Calculated properties

compound & symmetry & case & functional & remark & result & observed \\
\hline
InAl3C3 & P-6m2 & - & rSCAN & - & D(E) averaged from about 0.4 eV below to about 0.4 eV above E$_{F}$ 0.218 states/eV per atom & - \\
LiGaS2 & P-3m1 & - & PW91 & - & average electron effective mass 0.39 m_e & - \\
BiTeCl (bismuth telluride chloride) & No. 186 & 2D slab, 3 ML & PBE+D3(BJ) & - & mean distance to the closest neighbouring atom 2.967 angstrom; distance between the outermost atomic planes 15.91 angstrom; average interlayer distance d 6.258 angstrom & - \\
HgZn$_{2}$S$_{2}$Se (100) & No. 44 & 5.9 Å thin film & PBE+D4 & doubtful: it includes the strain energy of another functional's geometry & specific surface energy 0.52 J m⁻² & - \\
orthorhombic Co2NiPtB2 & No. 42 & - & DFT-PBE & doubtful: the average over energy may be far from the value at the Fermi level itself, and can even change the other way & D(E) averaged from about 0.4 eV below to about 0.4 eV above E$_{F}$ 0.855 states/eV per atom; electron spin polarization in an energy window around E$_{F}$ -32.34 % & - \\
CuYOS & No. 160 & - & DFT-PBEsol & - & ΔE$_{f}$ -1.95 eV atom⁻¹ & - \\
Ti2TaWN2 & P4mm & - & DFT-PBEsol & - & lattice parameter along the a axis 3.052 angstrom; lattice parameter c 7.750 angstrom; ρ 11.24 g/cc; mean distance to the closest neighbouring atom 2.143 angstrom; shortest interatomic distance 2.079 angstrom & - \\
RbYS$_{2}$ (11$\bar{2}$0) & No. 166 & 6.1 Å thin film & DFT-PBE & - & CBM depth below vacuum 2.27 eV & - \\
B20 cobalt monosilicide & - & point defect Pd$_{\mathrm{Co}}$, 1 out of 16 & MACE-MPA-0 (machine-learned potential) & - & ΔE$_{sub}$ 0.84 eV & - \\
TiVO$_{4}$ (010) & No. 65 & 12.9 Å thin film & DFT (LDA) & - & D(E) averaged from about 0.2 eV below to about 0.2 eV above E$_{F}$ 0.394 states/eV per atom; electron spin polarization in an energy window around E$_{F}$ 93.82 %; maximum site-projected spin moment 0.797 Bohr magnetons & - \\
PtNiCu$_{6}$ & No. 123 & point defect Ga$_{\mathrm{Ni}}$, 1 out of 4 & DFT-PBE & - & lattice parameter along the a axis 3.681 angstrom; lattice parameter c 7.299 angstrom; average distance from the dopant site to its 12 nearest neighbors 2.590 angstrom; change in cell volume per atom 0.986 % & - \\
WTiSi$_{2}$ & No. 44 & - & DFT-PBEsol & - & D(E) averaged from about 0.2 eV below to about 0.2 eV above E$_{F}$ 0.362 states/eV per atom; mean Fermi velocity ⟨v$_{F}$⟩ 5.251 10⁵ m/s & - \\
ordered Si$_{2.5}$Ge$_{1.5}$C & No. 160 & point defect H$_{\mathrm{i}}^{×}$, 30-atom supercell & GFN1-xTB (tight binding) & - & D(E) averaged from about 0.4 eV below to about 0.4 eV above E$_{F}$ 0.135 states/eV per atom & - \\
TiGe$_{2}$O$_{6}$ (001) & No. 5 & 17.6 Å thin film & DFT-PBEsol & - & IP 8.16 eV & - \\
Ag$_{2}$GeS$_{3}$ (100) & No. 36 & 17.5 Å thin film & HSE06@PBE & - & theoretical energy band gap 1.91 eV & bulk Ag2GeS3 (Cmc21): band gap 2.04 eV (powder, UV-vis diffuse reflectance) \\
YTi$_{2}$Ga$_{4}$ & No. 139 & - & DFT (LDA) & - & D(E) averaged from about 0.4 eV below to about 0.4 eV above E$_{F}$ 0.775 states/eV per atom & - \\
GeP$_{3}$ (germanium triphosphide) & No. 166 & point defect Vac$_{\mathrm{Ge}}^{×}$, Ge-rich case, periodic cell with 32 atoms & PET-MAD-S 1.6 (machine-learned potential) & - & E$_{f}$ 1.19 eV & - \\
YCo$_{4}$Ni & No. 65 & - & DFT-PBEsol & - & mean Co–neighbor distance (6 nearest neighbors) 2.379 angstrom & - \\
TiSnSe$_{4}$ (110) & No. 74 & 5.2 Å thin film & DFT-PBEsol & - & theoretical energy band gap 0.45 eV & - \\
zinc-blende boron phosphide & No. 216 & point defect Ga$_{\mathrm{B}}$, 1 out of 27 & revPBE & - & theoretical widest DOS gap near the Fermi level E$_{F}$ 1.272 eV; theoretical highest occupied to lowest unoccupied eigenvalue gap 1.272 eV & undoped BP (F-43m): band gap 2.0 eV (300 K) \\
2H-gold (10$\bar{1}$0) & - & 20.2 Å thin film & DFT-PBE & - & D(E) averaged from about 0.4 eV below to about 0.4 eV above E$_{F}$ 0.320 states/eV per atom & - \\
In$_{3}$Ga$_{3}$As$_{5}$Sb & No. 156 & point defect Vac$_{\mathrm{Ga}}^{×}$ (site 1 of 3), supercell size: 36 atoms, reference: pure elements & r2SCAN+D4 & doubtful: it includes the strain energy of another functional's geometry & E$_{f}$ 3.50 eV & - \\
Mg$_{3}$Tm & No. 221 & - & DFT-PBEsol & - & magnetization M 0.32 μB/atom & - \\
La$_{2}$Pt$_{4}$Ga$_{3}$Al$_{3}$ & No. 191 & - & DFT-PBEsol & - & cell volume per atom 18.2 Å^3/atom & - \\